Simulation summary

We ran PET-OMat-S (machine-learned potential) on orthorhombic CaMgS<sub>2</sub> [Cmcm, #63] and found that its cell volume per atom is 22.6 Å³/atom. We ran SevenNet-l3i5 (machine-learned potential) on tetragonal BaMg<sub>2</sub>Si<sub>2</sub> [I4/mmm, #139] and found that its cell volume per atom is 24.1 Å³/atom. Experimentally, it has a volume of 23.98 Å³/atom (diffraction). When Ti3Ru [Immm] is calculated with r²SCAN, the cell volume per atom is 15.7 Å³/atom. We ran DFT-LDA on trigonal CsKPH [P3m1, #156] (remark: doubtful: it relaxed to a cell whose proportions differ from the given one's by over 8%) and found that its cell volume per atom is 27.4 Å³/atom. When tetragonal TaIr [P4/mmm, #123] is calculated with SevenNet-l3i5 (machine-learned potential), the cell volume per atom is 16.2 Å³/atom. Measurements on TaIr (Pmma) find a volume of 15.47 Å³/atom (diffraction). We ran DFT-LDA on tetragonal TiPt<sub>6</sub>Pd [P4/mmm, #123] (external pressure of 10 GPa) and found that its cell volume per atom is 14.1 Å³/atom. We ran PET-OMAD-S (machine-learned potential) on trigonal Zn<sub>3</sub>Hg<sub>3</sub>Se<sub>5</sub>Te [P3m1, #156] and found that its cell volume per atom is 26.3 Å³/atom. We ran rVV10 on trigonal HfZr<sub>2</sub>S<sub>2</sub>Se<sub>4</sub> [P3m1, #156] (+1.5% (0001) biaxial strain) and found that its cell volume per atom is 25.5 Å³/atom.